Simulation summary

formula & symmetry & system & functional & result & lab value \\
\hline
AgC$_{2}$N$_{3}$ & Pnma & +2% biaxial strain in the (001) plane & DFT (PBEsol) & volume 16 Å³/atom & unstrained AgC2N3 (Pnma): volume = 14.53 Å³/atom (diffraction) \\
CdHgZn5Se7 & R3m & - & MACE-MPA-0+D3(BJ) (machine-learned potential) & lowest optical phonon at the zone centre (negative if imaginary) 17.61 cm⁻¹ & - \\
ZrO2 & P42/nmc & - & DFT (r2SCAN) & volume 11 Å³/atom & volume = 11.13 Å³/atom (diffraction) \\
intermetallic CdAu$_{2}$Al & P4/mmm & - & DFT (PBEsol) & elastic constant C13 117.0 GPa; elastic constant C33 133.0 GPa; elastic constant C44 37.31 GPa; Drude plasma energy (mean over directions) 7.625 eV; Drude plasma energy (in the basal plane) 7.794 eV; Drude plasma energy (along c) 7.276 eV & - \\
Sr$_{3}$Al$_{2}$As$_{4}$ (strontium aluminum arsenide) & C2/c & +1.5% biaxial strain in the (100) plane, other dimensions held & r²SCAN+D3(BJ) & mean electronic relative permittivity 7.964; long-wavelength refractive index (mean over directions) 2.822 & - \\
In$_{3}$AlP$_{3}$As & Amm2 & - & r²SCAN+D3(BJ)-ATM & theoretical smallest direct gap 1.430 eV & - \\
Sn$_{4}$CdTe$_{5}$ (tin cadmium telluride) & I4/m & - & PET-OMat-S (machine-learned potential) & formation energy -0.3 eV/atom & - \\
SrGa$_{2}$O$_{4}$ (strontium gallium oxide) & P2$_{1}$ & - & hybrid DFT (HSE06) & mean electron effective mass 0.38 m_e & - \\